First-principles data

Formula  Symmetry  Case  Method  Volume [Å³ per atom]  experimental value
RbMgAgTe2  I-4m2  +1% uniaxial strain along [001]  mBEEF  32.9  -
tetragonal AlLuY2O  P4/mmm  at 5 gigapascals  optB86b-vdW  19.3  -
orthorhombic Ca3SiO  Imma  [010] axis strained uniaxially by -2.4%  r2SCAN+D4  20.3  unstrained Ca3SiO (Pnma): volume = 20.98 Å³/atom (diffraction)
cubic Cd4Te3Se  P-43m  -  OFR2  32.6  -
rhombohedral Ga7N3SbAs3  R3  -  DFT-HSE06  17.6  -
cubic Ga2Mg6N  Fm-3m  -  DFT-r2SCAN  17.5  -
RbSbCl3F  P1  -  AM05  32.1  -
rhombohedral Cd3Mg2Se5  R-3m  -  PET-MAD-S 1.6 (machine-learned potential)  22.0  -
tetragonal RhLaSi3  I4mm  -  r2SCAN-L  18.1  -
tetragonal Ba2K2AsP  P-4m2  -  mBEEF  38.5  -
trigonal In8N5P3  P3m1  -  DFT-HSE06  18.8  -
orthorhombic Si6SnC2Ge3  Fmm2  -  DFT (LDA)  17.9  -